CoO2 (Cm): theory against experiment

Volume. Experiment gives 10.12 Å³/atom (diffraction). Calculations give 9.86 Å³/atom with r²SCAN+U+rVV10.